Calculated properties

Within PBEsol, a Si dopant on a P site (SiP) in Al2PBi (space group #122) (1 in 8) is found to have a calculated maximum gap around the Fermi energy of 0.704 eV and a calculated gap between the highest occupied and lowest unoccupied levels of 0.000 eV. Neutral interstitial Ar (Ar(i)) in SrYAgSe3 (space group #12) (36-atom cell) was studied in TM, where its calculated maximum gap around the Fermi energy equals 0.896 eV and its calculated gap between the highest occupied and lowest unoccupied levels equals 0.896 eV. An As dopant on a Se site (AsSe) in Sb2Se2Te (space group #166) (1 in 14) was studied in HSE06+D3(BJ) (remark: doubtful: the k-mesh, or the interpolation on it, may be too coarse), where its calculated maximum gap around the Fermi energy equals 0.578 eV. Within DD-RSH-CAM, a Rh dopant on a Cd site (RhCd) in Cd2SnO4 (space group #55) (1 in 8) (remark: doubtful) is found to have a calculated maximum gap around the Fermi energy of 2.408 eV. A Li dopant on a Cu site (LiCu) (site 2 of 2) in BaCu3O4 (space group #65) (1 in 12) was studied in r²SCAN (remark: doubtful: the moment doesn't fit the electron count, so bands are partly filled on this k-mesh), where its calculated maximum gap around the Fermi energy equals 0.225 eV and its calculated gap between the highest occupied and lowest unoccupied levels equals 0.000 eV. Within HSE06, RaMnTeO6 (space group #149) is found to have a calculated maximum gap around the Fermi energy of 3.761 eV, a calculated gap between the highest occupied and lowest unoccupied levels of 3.761 eV and a largest single-site spin moment (m_max) of 2.965 μ_B. Within SCAN+rVV10, a neutral Zr antisite on the Ti site (ZrTi) in Ba2ZrTiO6 (space group #225) (40-atom cell) is found to have a calculated maximum gap around the Fermi energy of 2.909 eV and a calculated gap between the highest occupied and lowest unoccupied levels of 2.909 eV. In experiments on undoped Ba2ZrTiO6 (alloy, Pm-3m), the band gap is 3.3 eV (diffuse reflectance). A Zr dopant on a Ti site (ZrTi) in half-Heusler TiRhSb (space group #216) (1 in 8) was studied in RS-DDH, where its calculated maximum gap around the Fermi energy equals 1.160 eV and its calculated gap between the highest occupied and lowest unoccupied levels equals 1.160 eV. A neutral Zr antisite on the vanadium site (Zr(V)) in ZrVF6 (space group #139) (32-atom cell) was studied in HSE06, where its calculated maximum gap around the Fermi energy equals 1.666 eV, its calculated gap between the highest occupied and lowest unoccupied levels equals 0.000 eV, its net spin magnetic moment per cell equals 1 μ_B and its largest single-site spin moment (m_max) equals 2.694 μ_B. A Re dopant on a Si site (ReSi) in 3C-SiC (1 in 27) was studied in DD-PBE0 (remark: doubtful: the moment doesn't fit the electron count, so bands are partly filled on this k-mesh), where its calculated maximum gap around the Fermi energy equals 0.705 eV, its calculated gap between the highest occupied and lowest unoccupied levels equals 0.000 eV, its net spin magnetic moment per cell equals 1.75 μ_B and its largest single-site spin moment (m_max) equals 1.393 μ_B. In the lab, undoped SiC (3C, F-43m) shows a band gap of 2.39 eV (298 K). Within WC, Se substituting for As in Ga5P2As2Sb (space group C2) (1 in 6) is found to have a calculated maximum gap around the Fermi energy of 0.670 eV and a calculated gap between the highest occupied and lowest unoccupied levels of 0.000 eV. triclinic Sr2MgMoO6 was studied in PBEsol, where its calculated maximum gap around the Fermi energy equals 2.274 eV and its calculated gap between the highest occupied and lowest unoccupied levels equals 2.274 eV. In the lab, it shows an optical gap of 2.7 eV (at room temperature, from the onset of optical absorption). A neutral Zr antisite on the Sb site (ZrSb) (4-fold site) in Zr3Pt4Sb4 (space group #121) (33-atom cell) was studied in r2SCAN+D3(BJ), where its calculated maximum gap around the Fermi energy equals 0.686 eV and its calculated gap between the highest occupied and lowest unoccupied levels equals 0.000 eV. Within HSE06, Au substituting for Cd (next to 2 S and 2 Se) in Cd3ZnS3Se (space group Amm2) (1 in 12) is found to have a calculated maximum gap around the Fermi energy of 0.871 eV, a calculated gap between the highest occupied and lowest unoccupied levels of 0.433 eV, a net spin magnetic moment per cell of 1 μ_B and a largest single-site spin moment (m_max) of 0.246 μ_B. Within PBE0, La2Y3LuO9 (space group #156) is found to have a calculated maximum gap around the Fermi energy of 6.266 eV and a calculated gap between the highest occupied and lowest unoccupied levels of 6.266 eV. Within DD-RSH-CAM, a Ge dopant on a Sn site (GeSn) in CuAlSnSe4 (space group #82) (1 in 5) is found to have a calculated maximum gap around the Fermi energy of 2.051 eV and a calculated gap between the highest occupied and lowest unoccupied levels of 2.051 eV. When undoped CuAlSnSe4 (tetragonal) is measured, the band gap is 1.9 eV. Sc substituting for Zn in LiNbO3-type ZnGeO3 (space group R3c) (1 in 8) was studied in HSE06, where its calculated maximum gap around the Fermi energy equals 3.342 eV and its calculated gap between the highest occupied and lowest unoccupied levels equals 0.000 eV. Neutral interstitial O (O(i)) in La3MnGaS7 (space group #173) (24-atom cell) was studied in LDA+U (remark: not the ground state), where its calculated maximum gap around the Fermi energy equals 1.717 eV and its calculated gap between the highest occupied and lowest unoccupied levels equals 1.717 eV. Within HSE06, a Bi dopant on a Ge site (BiGe) in Mg2GeO4 (space group #74) (25% Bi) is found to have a calculated maximum gap around the Fermi energy of 2.230 eV and a calculated gap between the highest occupied and lowest unoccupied levels of 0.000 eV. As measured, Mg2GeO4 (spinel, Fd-3m) has an optical gap of 5.1 eV (film, spectroscopic ellipsometry). Li substituting for Mg (site 2 of 2) in Mg3ZnO4 (space group C2/c) (1 in 12) was studied in DD-RSH-CAM (remark: doubtful: the k-mesh, or the interpolation on it, may be too coarse), where its calculated maximum gap around the Fermi energy equals 5.210 eV, its calculated gap between the highest occupied and lowest unoccupied levels equals 0.000 eV, its net spin magnetic moment per cell equals 0.500 μ_B and its largest single-site spin moment (m_max) equals 0.145 μ_B. Within vdW-DF-C09, Nb substituting for W in Sr2CaWN4 (space group Pmn21) (1 in 4) (remark: doubtful: the moment doesn't fit the electron count, so bands are partly filled on this k-mesh) is found to have a calculated maximum gap around the Fermi energy of 2.057 eV and a calculated gap between the highest occupied and lowest unoccupied levels of 0.000 eV. ordered ZnS0.25Se0.75 (space group #215) was studied in HSE06, where its calculated maximum gap around the Fermi energy equals 2.589 eV and its calculated gap between the highest occupied and lowest unoccupied levels equals 2.589 eV. Within PBEsol+D3(BJ), a Ga dopant on a Cd site (GaCd) (site 5 of 7) in Cd7STe6 (space group #160) (1 in 21) is found to have a calculated maximum gap around the Fermi energy of 0.266 eV and a calculated gap between the highest occupied and lowest unoccupied levels of 0.000 eV. A Sb dopant on a Mg site (SbMg) in Rb3MgH5 (space group #140) (1 in 4) was studied in HSE06, where its calculated maximum gap around the Fermi energy equals 1.425 eV, its calculated gap between the highest occupied and lowest unoccupied levels equals 1.425 eV, its net spin magnetic moment per cell equals 1 μ_B and its largest single-site spin moment (m_max) equals 0.339 μ_B.